Simulation summary

monoclinic FePSe4 in C2/m; rev-vdW-DF2; magnetic moment 0.15 μ_B/atom
monoclinic Hf2S3 in C2/m; LDA; density of states N(E) averaged over approximately E_F ± 0.2 eV 0.384 states/eV per atom
trigonal Na2ThSb2 in P-3m1; HSE06; m_e* 0.60 m0
tetragonal Bi2Se3 (bismuth selenide) in P-421c; PBEsol; volume 30.9 Å3/atom; vs experimental value: Bi2Se3 (R-3m): volume 28.38 Å³/atom (diffraction)
tetragonal VAg6In in P4/mmm; PBEsol (remark: not the ground state); lowest optical phonon frequency at Γ (imaginary shown as negative) 82.72 cm⁻¹
hexagonal CdAg3 in P63/mmc; TPSS; density of states N(E) averaged over approximately E_F ± 0.2 eV 0.251 states/eV per atom
hexagonal V4ZnSnC2 in P-6m2; r²SCAN; density of states N(E) averaged over approximately E_F ± 0.2 eV 0.672 states/eV per atom
chalcopyrite CuBSe2; HSE06; absorption edge at α = 10 μm⁻¹ 3.651 eV; spectral reflectance at 589 nm 23.07 %; refractive index at 589 nm 2.848; extinction coefficient k at 589 nm 0.000; refractive index at 193 nm 2.104; extinction coefficient k at 193 nm 1.838
rhombohedral Mg4RhPd2Ag in R-3m; r²SCAN; ΔE_f -0.54 eV per atom
orthorhombic NiCuPTe2 in Cmc21, on the lattice of PtCuPTe2; LDA; density of states N(E) averaged over approximately E_F ± 0.2 eV 0.517 states/eV per atom
Al4ZrTi2O12 in R-3, +1.5% uniaxial strain along [11-20]; PBEsol (remark: doubtful); m_e* 2.46 m0
orthorhombic Na2NiO2 in Immm; HSEsol; calculated energy band gap 3.25 eV
tetragonal CaPt2GaSi in P4/nmm; SOGGA; density of states N(E) averaged over approximately E_F ± 0.2 eV 0.558 states/eV per atom
tetragonal La2MnPt3As4 in P-4m2, spins alternating (100) planes; r²SCAN; magnetic moment 0.00 μ_B/atom
PbGeSi in P-3m1, +1.2% biaxial strain in the (0001) plane; PBEsol; density of states N(E) averaged over approximately E_F ± 0.2 eV 0.513 states/eV per atom; mean in-plane stress σ_∥ (positive = tensile) 0.762 GPa
MnCoSn2 in P6/mmm, spins 120° order; LDA (remark: doubtful); energy relative to the solution from a ferromagnetic initial guess 76.68 meV per Mn atom